* AlGa2Sb3 (100) surface (I-4m2, No. 119), top layer AlGa2Sb3, then AlGa2Sb3, from the bulk band edges: r2SCAN+rVV10 VBM depth below vacuum 4.79 eV
* AgZnScF6 (P-31c), (10-12) surface, ending in 2 F over 2 F and ZnSc, from the bulk band edges: r2SCAN meta-GGA VBM depth below vacuum 6.93 eV
* MgBaSi (001) surface (Pnma, No. 62), top layer Ba, then Si, from the bulk band edges: r2SCAN meta-GGA VBM depth below vacuum 1.93 eV
* RuY3O7 (011) surface (C2221, No. 20), top layer O, then 2 O, from the bulk band edges: r2SCAN meta-GGA VBM depth below vacuum 6.06 eV
* ordered Ba3.5Ca0.5IrO6 (10-11) surface (R32, No. 155), top layer O, then 2 Ba, from the bulk band edges: r2SCAN meta-GGA (remark: The ionisation energy lies outside the usual range, so it may be wrong) VBM depth below vacuum 1.71 eV
* CaO2 (100) surface (Pna21, No. 33), top layer O, then Ca, from the bulk band edges: HSE06 hybrid DFT VBM depth below vacuum 5.95 eV
* TiSrO3 (10-14) surface (R-3c, No. 167), top layer O, then SrTiO, from the bulk band edges: r2SCAN meta-GGA VBM depth below vacuum 6.45 eV; vs experimental value: TiSrO3 (cubic perovskite, Pm-3m): ionisation energy = 7.5 eV ((001) face, photoelectron spectroscopy)
* WCrLa3O6S3 (11-20) surface (P63/m, No. 176), top layer a half layer of La, then S, from the bulk band edges: HSE06 hybrid DFT VBM depth below vacuum 4.33 eV
* Al2ZnSe3S (001) surface (P1, No. 1), top layer a half layer of Al, then 2 Se, from the bulk band edges: HSE06 hybrid DFT VBM depth below vacuum 6.93 eV
* KHTeOF4 (10-1) surface (P21, No. 4), top layer a half layer of F, then a half layer of F and Te, from the bulk band edges: HSE06 hybrid DFT VBM depth below vacuum 8.44 eV
* V2O5 (001) surface (C2/m, No. 12), top layer O, then V, from the bulk band edges: HSE06 hybrid DFT VBM depth below vacuum 9.61 eV
* Y13Gd3O24 (001) surface (C2, No. 5), top layer Gd3YO6, then YO2, from the bulk band edges: HSE06 hybrid DFT VBM depth below vacuum 5.57 eV
* MnLaTeO6 (001) surface (C2/c, No. 15), top layer a half layer of La, then O, from the bulk band edges: HSE06 hybrid DFT VBM depth below vacuum 4.06 eV
* Ti2BaO5 (001) surface (Pnma, No. 62), top layer O, then Ba, from the bulk band edges: r2SCAN meta-GGA VBM depth below vacuum 6.51 eV
* ordered Ba0.5Sr0.5As (11-20) surface (P-62m, No. 189), top layer a half layer of Sr, then 2 Sr, from the bulk band edges: HSE06 hybrid DFT VBM depth below vacuum 2.80 eV
* zincite (ZnO), (21-30) surface plane, top layer ZnO, then ZnO, from the bulk band edges: HSE06 hybrid DFT VBM depth below vacuum 7.05 eV; vs experimental value: ZnO (P63mc): ionisation energy = 7.82 eV (photothreshold)
* NbFeSr2O6 (110) surface (Fm-3m, No. 225), top layer a half layer of O, then Sr2FeNbO2, from the bulk band edges: HSE06 hybrid DFT VBM depth below vacuum 7.35 eV
* Mg14CdZnO16 (Pmmm), (001) surface, ending in Mg4O4 over Mg4O4 and Mg4O4, from the bulk band edges: r2SCAN meta-GGA VBM depth below vacuum 3.99 eV
* Al3AgAs2Te2 (114) surface (P-4m2, No. 115), top layer AlAsTe, then AgAl, from the bulk band edges: HSE06 hybrid DFT VBM depth below vacuum 5.24 eV
* ZnMnS2 (P3m1), (11-20) surface, ending in ZnMnS2 over ZnMnS2, from the bulk band edges: HSE06 hybrid DFT VBM depth below vacuum 6.65 eV
* SnWO4 (P213), (100) surface, ending in O over O, from the bulk band edges: r2SCAN meta-GGA VBM depth below vacuum 7.44 eV
* Y2MoO6 (C2/c), (110) surface, ending in half a plane of O over O, O, Mo, 2 O, Y, half a plane of O and Y, from the bulk band edges: HSE06 hybrid DFT VBM depth below vacuum 8.83 eV
* C5H10N7NaO2 (011) surface (P-1, No. 2), top layer 2 H, then HO, from the bulk band edges: r2SCAN+rVV10 VBM depth below vacuum 6.74 eV
* SiTe (010) surface (Cmc21, No. 36), top layer Te, then Si, from the bulk band edges: r2SCAN+rVV10 VBM depth below vacuum 4.68 eV